Simulation summary

formula	symmetry	case	functional	volume [Å³/atom]	experiment
Mg3RhGa2	Immm	-2% uniaxial strain parallel to [100]	r2SCAN+SOC	17.8	-
BeOsPb	I4mm	-	LAK	16.9	-
Cu2MgI4	I-42m	-	MACE-MPA-0 (machine-learned potential)	34.2	-
MgIn2GeN4	I-42m	-	PBEsol	13.6	-
CaAgIn	I4/mmm	-	r2SCAN+SOC	26.2	-
rock-salt InAs	Fm-3m	-	OFR2	22.5	InAs (F-43m): volume 27.79 Å³/atom (diffraction)
Y2TiNiCu2Al3	Amm2	-	r²SCAN	17.3	-
ordered In0.5Al0.5Sb	P-4m2	-0.8% equibiaxial strain in (001)	MS0	31.9	-
TiWCu	I4mm	-	MS0	14.4	-
B2NP	I-42d	-3.6% equibiaxial strain in (001)	r²SCAN	8.1	-
AgSbS	C2/m	external pressure of 4.5 GPa	r²SCAN	22.0	-
CsBaSb	P4/nmm	-	PET-OMat-S+D3(BJ) (machine-learned potential)	51.2	-
MoCo	P4/mmm	+1% equibiaxial strain in (001)	BEEF-vdW	13.2	-
rock-salt MgSe	Fm-3m	-	HSE03	20.4	-
ordered Hf0.5Zr1.5Cu	P4mm	-	r²SCAN	19.1	-
KCuS	P-6m2	-	PBEsol	21.1	-